{"compound": "AlVTe2O8", "space_group": "P21/c", "method": "rVV10", "formation energy [eV per atom]": -1.98}
{"compound": "orthorhombic lead hafnate", "space_group": "Pbam", "method": "SCAN", "unit cell dimension a [Å]": 5.844, "b-axis length [Å]": 11.693, "c-axis length [Å]": 8.162, "experimental value": "a = 5.858, b = 11.722, c = 8.225 Å (diffraction, on the paper's own axes)"}
{"compound": "strontium hexaboride", "space_group": "Pm-3m", "method": "revPBE+D3", "V/N [Å^3/atom]": 10.3}
{"compound": "LiBa4Ta3O12", "space_group": "P63mc", "method": "HSE06+D3", "unit cell dimension a [Å]": 5.734, "c-axis length [Å]": 18.920, "experimental value": "a = 5.802, c = 19.085 Å (8H perovskite)"}
{"compound": "silver", "method": "revTPSS", "longitudinal sound speed [km s⁻¹]": 4.04, "transverse sound velocity [km s⁻¹]": 1.91, "Debye temperature [K]": 246, "experimental value": "longitudinal speed of sound 3.6 km/s (approximate), transverse speed of sound 1610 m/s (298 K), Debye temperature 215 K (fcc)"}
{"compound": "calcium tungstate", "space_group": "I41/a", "method": "PBE+D3", "remark": "the highest of several in any direction", "longitudinal-optical (LO) phonon frequency at the Brillouin zone center [cm^-1]": 878}
{"compound": "CsCu2I3", "space_group": "Cmcm", "method": "HSE06, corrected for spin-orbit coupling", "theoretical band gap [eV]": 3.26}
{"compound": "W5Si3-type Cr5Si3", "method": "optB86b-vdW", "spin moment per Cr atom [μ_B]": 0.00, "spin moment per Si atom [μ_B]": 0.00}
{"compound": "cadmium telluride", "method": "r²SCAN0", "remark": "without LO-TO splitting", "ω_max(Γ) [cm^-1]": 138, "experimental value": "highest zone-centre phonon 141 cm⁻¹ (Raman scattering)"}
{"compound": "pyrite-type ruthenium disulfide", "space_group": "Pa-3", "system": "r²SCAN-relaxed geometry", "method": "DD-r²SCANH with spin-orbit coupling", "theoretical minimum direct band gap [eV]": 1.60, "experimental value": "smallest direct gap 1.85 eV"}
{"compound": "trigonal lithium hexafluorozirconate", "method": "HSEsol", "unit cell dimension a [Å]": 4.933, "c-axis length [Å]": 4.616, "experimental value": "a = 4.973, c = 4.658 Å (hexagonal)"}
{"compound": "Ta4AlC3", "space_group": "P63/mmc", "method": "HSEsol", "stiffness matrix element C33 [GPa]": 410, "stiffness matrix element C44 [GPa]": 199, "stiffness matrix element C66 [GPa]": 163}
{"compound": "C12A7", "space_group": "I-4", "method": "HSEsol", "remark": "the highest polar mode's", "νTO(Γ) [cm^-1]": 946}
{"compound": "CsTa3O6(SeO3)2", "space_group": "P-3m1", "method": "GGA-PBE", "formation energy [eV per atom]": -2.15}
{"compound": "barium manganese arsenide", "space_group": "I4/mmm", "method": "MS2", "spin moment per Mn atom [μ_B]": 3.72, "experimental value": "ordered moment 3.88 μB (for Mn, at 10 K, by neutron diffraction, on a powder)"}
{"compound": "inverse spinel magnesium ferrite", "space_group": "Imma", "method": "r²SCANh", "theoretical band gap [eV]": 2.14}
{"compound": "B20 PtAl", "system": "r²SCAN-relaxed geometry", "method": "RPA", "formation energy [eV per atom]": -1.09, "experimental value": "formation enthalpy -47.95 kcal/mol (298 K)"}
{"compound": "hcp Ho", "space_group": "P63/mmc", "method": "rev-vdW-DF2", "bulk modulus B0 [GPa]": 44, "experimental value": "bulk modulus 40.8 GPa"}
{"compound": "BiSbTeSe2", "space_group": "R3m", "method": "revPBE+D3", "formation energy [eV per atom]": -0.30}
{"compound": "chalcopyrite copper gallium sulfide", "space_group": "I-42d", "method": "BLYP", "static dielectric constant ε0": 13.2, "experimental value": "static permittivity 7.6"}
{"compound": "calcium gallate", "space_group": "Pna21", "method": "GGA-PBEsol", "formation energy [eV per atom]": -2.29}
{"compound": "FeO", "space_group": "Fm-3m", "system": "on the r2SCAN+U structure", "method": "HSE", "theoretical band gap [eV]": 2.22}
{"compound": "1T-titanium ditelluride", "space_group": "P-3m1", "method": "B3LYP", "remark": "it relaxed far from the starting structure", "magnetization M [μ_B/atom]": 0.00}
{"compound": "cotunnite-type PbBr2", "space_group": "Pnma", "method": "r²SCAN+D3", "V/N [Å^3/atom]": 30.5, "experimental value": "volume 30.34 Å³/atom (diffraction)"}
{"compound": "chalcopyrite cadmium silicon arsenide", "method": "HSE06+D3", "high-frequency dielectric constant": 10.4, "experimental value": "electronic permittivity 11.6 (in the basal plane)"}
{"compound": "α-chromia", "method": "r²SCANh", "remark": "without LO-TO splitting", "ω_max(Γ) [cm^-1]": 698}
{"compound": "trirutile cobalt antimonate", "method": "HSEsol", "formation energy [eV per atom]": -1.55}
{"compound": "BaCoF4", "space_group": "Cmc21", "method": "HSE06+D3", "unit cell dimension a [Å]": 4.167, "b-axis length [Å]": 14.556, "c-axis length [Å]": 5.853, "experimental value": "a = 4.217, b = 14.657, c = 5.866 Å (296 K, diffraction, on the paper's own axes)"}
{"compound": "CuCd(SeO3)2", "space_group": "P21/c", "method": "r²SCAN", "V/N [Å^3/atom]": 14.3, "experimental value": "volume 14.13 Å³/atom (293 K, diffraction)"}
{"compound": "terbium orthoferrite", "space_group": "Pnma", "method": "HSEsol", "remark": "of the electrons alone, at long wavelengths", "index of refraction (n)": 2.25, "optical birefringence": 0.0476}
{"compound": "manganese bismuth telluride", "space_group": "R-3m", "method": "r²SCAN", "V/N [Å^3/atom]": 33.2, "experimental value": "volume 31.69 Å³/atom (diffraction)"}
{"compound": "potassium iodide", "space_group": "Fm-3m", "system": "based on the r²SCAN-rVV10 crystal structure", "method": "r²SCAN+rVV10 with independent particles and G0W0's gap, at long wavelengths", "index of refraction (n)": 1.64, "optical birefringence": 0.000, "experimental value": "refractive index 1.667 (cubic, at 589 nm)"}